First-principles data

Crystal  Symmetry  Case  Method  Volume [Å³/atom]  experimental value
Zn₂CaP₂  P3̄m1  under biaxial strain of +1.5% in the (0001) plane  PET-OMat-S (machine-learned potential)  20  unstrained Zn2CaP2 (P-3m1): volume 19.31 Å³/atom (diffraction)